[DFT (PBEsol)] RbLi2InF6 (R-3): formation enthalpy = -2.77 eV atom⁻¹
[DFT (PBEsol)] Ba3Ge4 (Immm), at 4.5 GPa: density of states N(E) averaged over approximately EF ± 0.2 eV = 0.517 states/eV per atom
[DFT (PBEsol)] H-type lanthanum disilicate, -0.8% uniaxial strain along [010] (remark: without LO-TO splitting): highest phonon wavenumber at q = 0 (without LO–TO splitting) = 1008 cm⁻¹
[r2SCAN meta-GGA] Ag6Pd (R-3): ρ = 10.60 g/cc, average nearest-neighbour interatomic distance = 2.849 angstrom, a = 7.612 angstrom, unit-cell edge length c = 7.060 angstrom, average distance from the Pd site to its 12 nearest neighbors = 2.870 angstrom
[HSE06+D3(BJ)] C10H4Sb2S2 (P21/c) (remark: doubtful: it includes the strain energy of another functional's geometry): formation enthalpy = 0.49 eV atom⁻¹
[HSE06 hybrid DFT] MnAl (manganese aluminum) (Pm-3m), +2.4% biaxial strain in the (001) plane, other dimensions held (remark: doubtful): E_strained − E_unstrained = 8.609 meV per atom, mean in-plane stress (negative in compression) = 4.058 GPa
[PBEsol+SOC] hexagonal FeGe (P6/mmm), +2.4% uniaxial strain along [11-20]: calculated bandgap = 0.00 eV; vs expt.: unstrained FeGe (hexagonal kagome (CoSn type), P6/mmm): band gap = 0 eV (metallic, no gap)
[HSE06 hybrid DFT] NpAsTe (P4/nmm), +2% uniaxial strain along [001]: net magnetic moment μ = 1.16 μB per atom
[r2SCAN meta-GGA] Hf6NO (P-3), +2% biaxial strain in the (0001) plane, other dimensions held: density of states N(E) averaged over approximately EF ± 0.4 eV = 0.504 states/eV per atom, mean in-plane stress (negative in compression) = 6.871 GPa
[DFT (PBEsol)] CdPb3SSe3 (Immm), Imm2 order with 42% unlike pairs: atomic volume = 26.2 A^3/atom
[HSE06 hybrid DFT] Mo (molybdenum): calculated bandgap = 0.00 eV; vs expt.: band gap = 0 eV (a metal, no gap)
[HSE06 hybrid DFT] VRuCoGa (P4mm): net magnetic moment μ = 0.29 μB per atom; vs expt.: VRuCoGa (alloy, Pm-3m): saturation moment per atom = 0.21 μB (5 K, VSM magnetisation isotherm up to 40 kOe)
[DFT (PBEsol)] YB (Cmcm): density of states N(E) averaged over approximately EF ± 0.2 eV = 0.663 states/eV per atom, average vF = 4.011 10⁵ m/s, Voigt–Reuss–Hill shear modulus = 49.51 GPa, modulus of elasticity (Hill average) = 120.5 GPa, VRH Poisson's ratio = 0.217, longitudinal acoustic velocity (polycrystalline average) = 5.420 km/s
[DFT (PBEsol)] HfZrSi2C4 (P3m1): E_onset (α = 10 μm⁻¹) = 0.941 eV, optical reflectivity at a wavelength of 589 nm = 31.68 %, n(589 nm) = 3.408, 589 nm extinction coefficient = 0.723, n(193 nm) = 2.273, 193 nm extinction coefficient = 2.461
[HSE06+D3(BJ)] Pt5SSe4Te5 (P3m1), +1% biaxial strain in the (0001) plane: density of states N(E) averaged over approximately EF ± 0.4 eV = 0.307 states/eV per atom
[PET-OMat-S (machine-learned potential)] Lu3Ga2Al2N7 (R3m): formation enthalpy = -1.08 eV atom⁻¹